{"compound": "trigonal NbTiSiC", "space_group": "P-3m1", "method": "PBEsol", "average DOS within approximately ±0.2 eV of the Fermi level [states/eV per atom]": 0.385, "Hill shear modulus [GPa]": 114.2, "isotropic Young's modulus in the Voigt–Reuss–Hill (VRH) scheme [GPa]": 286.5, "elastic stiffness c11 [GPa]": 298.9, "elastic stiffness c12 [GPa]": 114.4, "elastic stiffness c13 [GPa]": 148.7}
{"compound": "hexagonal ZnTe", "space_group": "P63mc", "method": "WC", "remark": "without LO-TO splitting", "highest Γ-point phonon frequency [cm^-1]": 185, "experiment": "ZnTe (zinc blende, F-43m): highest zone-centre phonon 177 cm⁻¹ (single crystal, 300 K, off-resonance Raman)"}
{"compound": "monoclinic TaRbSCl4", "space_group": "C2", "system": "(010) plane strained biaxially by -2%", "method": "PBEsol", "maximum first-shell Cl–neighbour separation r_max [Å]": 2.361, "strain component in the direction normal to (010) [%]": 1.683}
{"compound": "zincblende MgSe", "method": "PBEsol+D3", "volume [Å^3/atom]": 26}
{"compound": "tetragonal Rh5Ag2", "space_group": "I4/mmm", "system": "uniaxial [001] strain of +1%", "method": "PET-OMat-S (machine-learned potential)", "E_strain [meV per atom]": 0.755, "uniaxial normal stress (compression negative) [GPa]": 1.587}
{"compound": "AlBN2", "space_group": "Pm", "system": "+1.5% biaxial strain in the (100) plane", "method": "r2SCAN+rVV10", "maximum first-shell N–neighbour separation r_max [Å]": 1.628, "strain component in the direction normal to (100) [%]": -0.687}
{"compound": "BaAgP", "space_group": "Cmcm", "method": "MACE-MPA-0 (machine-learned potential)", "volume [Å^3/atom]": 26, "experiment": "BaAgP (P63/mmc): volume 25.76 Å³/atom (diffraction)"}
{"compound": "tetragonal CoTa2", "space_group": "I4/mcm", "system": "ε_biax = +2% in the (110) plane, all other strains zero", "method": "r2SCAN+SOC", "remark": "doubtful: the average over energy may be far from the value at the Fermi level itself, and can even change the other way", "average DOS within approximately ±0.2 eV of the Fermi level [states/eV per atom]": 0.900}
{"compound": "Ti3Cu", "space_group": "Pm-3n", "method": "AM05", "calculated energy band gap [eV]": 0.0}
{"compound": "tetragonal Pt3Ti3Ge2C", "space_group": "I-4m2", "method": "WC", "calculated energy band gap [eV]": 0.7}
{"compound": "MgZn5Te6", "space_group": "P3m1", "system": "-1.6% biaxial strain in the (10-10) plane", "method": "r2SCAN", "E_strain [meV per atom]": 4.224, "half-trace of the in-plane stress tensor (compression negative) [GPa]": -1.456}
{"compound": "trigonal GaCsSbH", "space_group": "P3m1", "method": "PET-OMat-S (machine-learned potential)", "volume [Å^3/atom]": 30}